Simulation summary

LAK predicts that ordered Mg0.75Zn0.25O [P-6m2] (-0.75% biaxial strain in the (0001) plane) has a volume of 11.1 Å³/atom.
DFT-r2SCAN gives GeC7 [P-43m] a volume of 7.1 Å³/atom.
DFT-PBEsol gives BaRuCoAs2 [I-4m2] a volume of 19.8 Å³/atom.
AM05 gives V2Ru3 [I4/mmm] a volume of 13.3 Å³/atom.
In the lab, NiO (Fm-3m) shows a volume of 9.08 Å³/atom (diffraction). DFT-PBEsol gives NiO [Cmcm] a volume of 8.8 Å³/atom.
r2SCAN+rVV10 gives WHf3O8 [P-6m2] a volume of 12.5 Å³/atom.
DFT-r2SCAN gives VNb [Fd-3m] a volume of 15.8 Å³/atom.
HSE06+D3(BJ) predicts that Y2GeBr2 [C2/m] has a volume of 27.7 Å³/atom.
PET-OMat-S (machine-learned potential) gives KAlSbH [R3m] (+2% biaxial strain in the (0001) plane) a volume of 27.6 Å³/atom.
r2SCAN+D4 predicts that CdHg4Zn3S8 [P3m1] has a volume of 23.1 Å³/atom.
DFT-HSE06 gives NaCaLaBr6 [P3] a volume of 28.4 Å³/atom.
HSEsol predicts that Hf2TiC2 [R-3m] has a volume of 13.6 Å³/atom.
r2SCAN+SOC predicts that ZrPdAg [P4/nmm] has a volume of 18.2 Å³/atom.
As measured, unstrained Cu3AsS4 (Pmn21) has a volume of 18.37 Å³/atom (diffraction). DFT-r2SCAN gives luzonite Cu3AsS4 (+1% uniaxial strain along [100]) a volume of 18.2 Å³/atom.
MACE-MPA-0 (machine-learned potential) predicts that KHg2GaTe4 [I-42m] has a volume of 37.0 Å³/atom.
optB88-vdW predicts that IrPtCu [P4/nmm] has a volume of 14.1 Å³/atom.
DFT (LDA) gives MgZnK2F6 [Fm-3m] a volume of 12.2 Å³/atom.
HSE06+D3 gives C5N4 [R3c] (at 1 GPa) a volume of 13.6 Å³/atom.
DFT-r2SCAN gives Cu3AsSe4 [I-42m] (+0.8% uniaxial strain along [001]) a volume of 21.4 Å³/atom.
DFT (LDA) predicts that TiSn3SSe7 [P3m1] has a volume of 23.2 Å³/atom.
DFT-r2SCAN gives CsLi2SeCl [I4mm] a volume of 25.7 Å³/atom.
r2SCAN+SOC predicts that ordered Al0.5In0.5Se [Cm] has a volume of 23.4 Å³/atom.
TPSS gives Tl2H2IBr3 [Fmm2] a volume of 31.8 Å³/atom.
DFT-r2SCAN gives ordered In0.5Ga0.5S [Pmn21] a volume of 22.9 Å³/atom.